1T-CrTe2 [P-3m1] by r²SCAN+rVV10 (remark: the magnetic order is undecided) -> largest atomic moment 2.96 μB, magnetisation 0.38 T, size of the spin polarisation at Fermi level 29 %, lead of parallel spins over the best other order 2.4 meV per magnetic atom [expt.: saturation moment per atom = 0.5667 μB]
Ti4CrC4 [I4/m] by r²SCAN -> largest atomic moment 2.27 μB, magnetisation 0.00 T, size of the spin polarisation at Fermi level 0.00 %, lead of parallel spins over the best other order -31 meV per magnetic atom